DFT results

## BaSr3SeTe3 (space group Amm2), +2% biaxial strain in the (010) plane
HSE06 results
longest Ba–neighbour distance in the first coordination sphere: 3.524 Å
out-of-plane strain ε_⊥ for the (010) orientation: -0.592 %

## trigonal SrMg2Te3 (strontium magnesium telluride) (space group P-3m1)
PBEsol results
bulk modulus B: 45 GPa

## PbFCl-type CaFCl, -1.2% biaxial strain in the (001) plane
PBEsol results
remark: without LO-TO splitting
highest-frequency Γ mode without LO–TO splitting: 346 cm^-1

## orthorhombic intermetallic TiNbRu2Co2 (space group Imm2), +2.25% biaxial strain in the (010) plane
r2SCAN results
longest Ti–neighbour distance in the first coordination sphere: 3.021 Å
out-of-plane strain ε_⊥ for the (010) orientation: -1.923 %

## spinel CdCr2Se4 (space group Fd-3m)
PBEsol results
maximum spin magnetic moment on a single atom: 2.950 μ_B

## cubic intermetallic MoFe4Au (space group F-43m), -1% biaxial strain in the (001) plane
EAM (force field) results
average volume per atom: 13.1 Å3/atom

## tetragonal intermetallic NbRu2Al (space group P4/mmm), -1.5% biaxial strain in the (100) plane
r2SCAN results
average volume per atom: 14.3 Å3/atom
experiment: unstrained NbRu2Al (Fm-3m): volume 14.43 Å³/atom (diffraction)

## cubic Ba2TiTaO6 (barium titanium tantalum oxide) (space group Fm-3m)
WC results
average volume per atom: 13.2 Å3/atom

## cubic intermetallic V3W5 (space group Im-3m), +1.2% uniaxial strain along [111]
r2SCAN results
average volume per atom: 14.9 Å3/atom

## hexagonal intermetallic CaGd2Zn6 (space group P6/mmm)
PBEsol results
net spin moment: 1.63 μB/atom

## CuNbN2 (space group R-3m)
SCAN results
calculated minimum direct band gap: 0.862 eV

## orthorhombic Sc2ZrNiCu2Al3 (space group Amm2), +1.5% biaxial strain in the (100) plane
r2SCAN+rVV10 results
remark: doubtful
total energy per atom referenced to zero strain: 1.080 meV/atom